ScIn2GaO6 in R3, (0001)-plane biaxial strain: -3.6% | HSE | calculated min. direct gap 4.069 eV
TiSnS2Se2 in P3m1 | PBE+D3(BJ) | E_form -0.81 eV/atom
VCo2NiSi2 in Pmc21, (001)-plane biaxial strain: +2.4% | GGA-PBE | DOS within ~0.4 eV of E_F 0.935 states/eV per atom | spin polarisation near the Fermi level 15.31 % | largest on-site spin moment 0.997 Bohr magnetons | mean in-plane normal stress in the tension-positive convention 5.537 GPa
Janus SnSSe in P3m1, (0001)-plane biaxial strain: +1% | PBE0 | calculated min. direct gap 2.329 eV
SrBi3 in Pm-3m | GGA-PBEsol (remark: doubtful) | DOS within ~0.2 eV of E_F 0.478 states/eV per atom | Fermi-surface average of v_F 9.279 10⁵ m/s
AgLiZnS2 in I-4m2, on the lattice of KLiZnS2 | HSE06@PBE | calculated min. direct gap 1.614 eV
CuV2As2O10 in P21/c | PBE+U | largest on-site spin moment 1.060 Bohr magnetons
HgZnS2 in P3m1 | MACE-MPA-0+D3(BJ) (machine-learned potential) | volume 22.6 Å^3/atom
AlAg in P4/nmm | GGA-PBEsol | DOS within ~0.2 eV of E_F 0.251 states/eV per atom | Fermi-surface average of v_F 9.702 10⁵ m/s
ZrCrMn in Amm2 | GGA-PBE | volume 14.8 Å^3/atom
MgZn3O4 in I-42m, +3% biaxial strain in the (100) plane, other dimensions held | PET-OMat-S+D3(BJ) (machine-learned potential) | total energy per atom referenced to zero strain 17.64 meV per atom | mean in-plane normal stress in the tension-positive convention 7.329 GPa
NiCu in Cmmm | MEAM (force field) | volume 11.4 Å^3/atom
In3N2Sb in I-4m2 | GGA-PBE | ρ 6.336 g cm⁻³ | ⟨d_NN⟩ 2.332 Å | ⟨d_NN⟩ (N site, 4-fold coordination) 2.220 Å
TiNbAlC in P-3m1, +0.75% biaxial strain in the (0001) plane | PET-MAD-S 1.6 (machine-learned potential) | total energy per atom referenced to zero strain 1.470 meV per atom | mean in-plane normal stress in the tension-positive convention 2.189 GPa
Li3Cr3NiO8 in R-3m | PBE+U | volume 9.6 Å^3/atom
Hf2ZrTiO8 in Pm, uniaxial [001] strain of -3.6% | PET-OMAD-S+D3(BJ) (machine-learned potential) | total energy per atom referenced to zero strain 4.782 meV per atom | uniaxial stress σ (positive in tension) -3.476 GPa
Al3P2As in Imm2, lattice parameters set to Ga3P2As values | r2SCAN+D3(BJ)-ATM | static dielectric constant 9.6
scandium tantalate in P21 | HSE | calculated band-gap energy 4.64 eV
PbF2 in Fm-3m, +2.4% biaxial strain in the (001) plane | GGA-PBEsol | electron effective mass m* 0.71 mₑ
δ-WN in P-6m2 | GGA-PBEsol | DOS within ~0.2 eV of E_F 0.491 states/eV per atom | Fermi-surface average of v_F 7.295 10⁵ m/s
vanadium dioxide in I41/amd | PET-OMat-S (machine-learned potential) | volume 11.4 Å^3/atom [experiment: VO2 (P21/c): volume 9.79 Å³/atom (diffraction)]
Pb2HfTiO6 in P4mm | GGA-PBE (remark: without LO-TO splitting) | highest phonon wavenumber at q = 0 (without LO–TO splitting) 762 cm⁻¹
MgHgF4 in Cmmm, -1.6% biaxial strain in the (100) plane | LDA | volume 12.9 Å^3/atom
WMoS2Se2 in Pm, (001)-plane biaxial strain: +3% | MACE-MPA-0+D3(BJ) (machine-learned potential) | total energy per atom referenced to zero strain 24.35 meV per atom | mean in-plane normal stress in the tension-positive convention 6.538 GPa